When L10 NbIr is calculated with AM05, the isotropic modulus of rigidity is 118 GPa, the tensile modulus (isotropic) is 310 GPa, the isotropic transverse contraction ratio is 0.319, the C11 is 479 GPa, the C12 is 144 GPa and the C13 is 212 GPa. Measurements on it find a Young's modulus of 268 GPa (L1_0). We ran optB88-vdW on monoclinic Ga$_2$S$_3$ (space group Cc) and found that its cell volume per atom is 22.1 Å^3/atom. As measured, it has a volume of 21.34 Å³/atom (294 K, diffraction).